Simulation summary

crystal	symmetry	system	measured	theory	remark	theoretical band gap [eV]
ScInGa₂O₆	P3̄m1	(101̄0) surface plane, thickness t = 5.7 Å	-	DFT (PBE)	-	2.1
orthorhombic TiNiSi	Pnma	(100) surface, 9.1 Å film	-	DFT (PBEsol)	-	0.0
ordered Al₀.₂₅In₀.₂₅Ga₀.₅Sb₀.₂₅As₀.₇₅	Pm	-	-	revPBE+D3(BJ)	-	0.4
ordered In₀.₄Ga₀.₆As	R3m	(112̄0) surface plane, thickness t = 6.2 Å	In0.4Ga0.6As (alloy, F-43m): band gap = 0.9 eV (polycrystal, direct, n-type, extrapolated to 0 K, optical absorption)	r2SCAN+D3(BJ)	-	0.5
Sc2O3	P-3m1	(0001) surface, 5.5 Å film	bulk Sc2O3 (Ia-3): band gap = 6.3 eV	HSE06 hybrid DFT	-	5.7
Ga2AlAs3	P3m1	-	-	HSE06 hybrid DFT	-	1.4
Ge₅Si	P3m1	(112̄0) surface plane, slab thickness 6.1 Å, H-passivated	-	HSE06 hybrid DFT	-	2.0
Mg₃SeO₆	R3̄	-	-	DFT (PBEsol)	-	2.6
LuGaO₃	C2/m	-	-	HSE06 hybrid DFT	-	4.7
AgGaBr₄	C2/m	nanosheet, 1 layer thick	-	HSE06@PBE	-	2.6
Ca3MnO4	C2/m	(010) surface, 8.3 Å film	-	DFT (PBEsol)	doubtful: the gap is so narrow that the bands may be crossed or inverted	0.1
HgPSe₃	C2/c	-	-	HSE06@PBE	-	1.9
Co₂PdNi₂	I4mm	-	-	DFT-LDA	-	0.0
YAlInN₃	P3m1	(112̄0) surface plane, thickness t = 8.1 Å	-	DFT (PBE)	-	0.9
Ag₂Cu₂Al	R3m	(112̄0) surface plane, thickness t = 4.2 Å	-	r2SCAN meta-GGA	-	0.0
w-boron nitride	P6₃mc	-	BN (hexagonal, P63/mmc): band gap = 6.4 eV (approximate)	DFT (PBEsol)	-	4.9
In2GaSe2S	Cm	sheet, 2 layers	-	PBE+D3(BJ)	-	1.1
phenacite-type trigermanium tetranitride	-	(0001) surface plane, thickness t = 4.6 Å	-	PBE0@PBE	-	2.3
GaS	P-6m2	sheet, 3 layers	GaS (2H hexagonal, P63/mmc): band gap = 2.7 eV (few layers, 5 layers, spectroscopic imaging ellipsometry)	HSE06@PBE	-	2.6
NaBiS₂ (sodium bismuth disulfide)	R3̄m	-	NaBiS2 (alloy, Fm-3m): band gap = 1.4 eV (nanostructure, optical absorption)	HSE06@PBE	-	2.1
α-tungsten monoboride	-	(110) surface plane, thickness t = 5.5 Å	bulk WB (I41/amd): band gap = 0 eV (a metal, no gap)	DFT-LDA	-	0.0
Ge₂SbAlSe₅	P3m1	nanosheet, 1 layer thick	-	HSE06 hybrid DFT	-	1.0
L12 TiNi₃	-	(111) surface plane, thickness t = 4.1 Å	-	DFT-LDA	-	0.0
TiPd2Zn	P4/mmm	(110) surface, 4.6 Å film	-	DFT (PBE)	-	0.0
B1 sodium iodide	-	(110) surface plane, thickness t = 11.3 Å	bulk NaI (Fm-3m): band gap = 5.8 eV	DFT (PBE)	-	3.1
Ti₂CO₂	I4̄m2	(100) surface plane, thickness t = 6.5 Å	-	DFT-LDA	-	0.0
ZrV₂N₃	P3̄m1	-	-	DFT (PBE)	-	0.0
YLuO₃	P3m1	-	-	HSE06@PBE	-	6.0
B1 sodium hydride	-	-	-	GW (G₀W₀@PBE)	-	6.1
CsGaS₂-mC16	C2/c	-	-	HSE06 hybrid DFT	-	4.1
Si₃N₄ (trisilicon tetranitride)	-	(0001) surface slab, roughly 7 Å in thickness, outermost N sites occupied by Sb	-	HSE06@PBE	-	2.3
SnPtSe₄	C2/m	nanosheet, 2 layers thick	-	optB88-vdW	-	0.6